With r²SCAN, we obtain for Hf2TeBr2 in P6_3/mmc, hexagonal a cell volume per atom of 25.1 Å³ per atom.
With r²SCAN+rVV10, we obtain for MnFeSe2I in C2/m, monoclinic a cell volume per atom of 25.1 Å³ per atom.
Calculations on Bi3GaSe6 in P3m1, trigonal with r²SCAN+rVV10 yield a cell volume per atom of 27.7 Å³ per atom.
Calculations on orthorhombic LaFeO3 in Pnma with r²SCAN+U yield a cell volume per atom of 12.2 Å³ per atom. In the lab, it shows a volume of 12.11 Å³/atom (diffraction).